Calculations on PbNb2O6 (space group C2/c) with MACE-MPA-0 (machine-learned potential) yield a G_VRH of 41.49 GPa, an E_VRH of 106.6 GPa, a Poisson's ratio (Voigt–Reuss–Hill average) of 0.284, a speed of sound (longitudinal, polycrystalline) of 4.595 km/s, a polycrystalline transverse sound velocity of 2.522 km/s and a θD from elastic constants of 348.7 K. Measurements on PbNb2O6 (phase not stated) find a Young's modulus of 29 GPa (ceramic, poled). Measurements on PbNb2O6 (Amm2) find a longitudinal speed of sound of 3300 m/s (piezoelectric transducer ceramic).
With HSE12, we obtain for Zn2AgHf (space group Fm-3m) (on the lattice of LaAgZn2) a density of states N(E) averaged over approximately EF ± 0.2 eV of 0.420 states/eV per atom, an average Fermi velocity of 6.305 10⁵ m/s, a G_VRH of 12.22 GPa, an E_VRH of 31.57 GPa, a second-order elastic constant C11 of 32.40 GPa and a second-order elastic constant C12 of 21.76 GPa.
With PET-OMAD-S (machine-learned potential), we obtain for Zn2CdHg2Se2Te3 (space group P1) (P1 order with 59% unlike pairs) a formation enthalpy of -0.3 eV/atom.
With r2SCAN meta-GGA, we obtain for Cd3Be2SSe4 (space group I-4m2) (+3% biaxial strain in the (001) plane, other dimensions held) a hole effective mass (harmonic mean over directions) of 0.359 mₑ, a ΔE vs. the undeformed cell of 15.06 meV per atom and a mean in-plane stress σ∥ (positive = tensile) of 3.470 GPa.
With rev-vdW-DF2, we obtain for Bi2Se3 (space group C2/m) (at 2 GPa) a cell volume per atom of 27 Å³/atom. Experiment gives Bi2Se3 (R-3m) at ambient pressure a volume of 28.38 Å³/atom (diffraction).
With WC, we obtain for rutile VO2 (space group P42/mnm) (spins up-up-down-down) a theoretical VBM–CBM gap of 0.0 eV. In the lab, VO2 (phase not stated) shows an optical gap of 0.6 eV (threshold of d-d transitions, semiconducting phase, optical absorption).
Calculations on ordered TaPtSi0.5Ge0.5 (space group Pm) with MACE-MPA-0 (machine-learned potential) yield a cell volume per atom of 16 Å³/atom.
Calculations on AlCu2AuMg4 (space group C2/m) (+2.25% shear strain between [100] and [010]) with r2SCAN meta-GGA yield a density of states N(E) averaged over approximately EF ± 0.2 eV of 0.265 states/eV per atom.
With HSE12s, we obtain for Co3Pd2Fe3 (space group P3m1) a theoretical VBM–CBM gap of 0.0 eV.
With r2SCAN meta-GGA, we obtain for Zr2Ni4ZnAl (space group P-3m1) a theoretical VBM–CBM gap of 0.0 eV.
With MACE-MPA-0 (machine-learned potential), we obtain for ReRb2CsO4 (space group I-42m) (remark: without LO-TO splitting) a highest Γ-point phonon frequency of 790 cm^-1.
With HSE06 hybrid DFT, we obtain for Mg2PN3 (space group Cmc21) an electron band mass of 0.40 mₑ.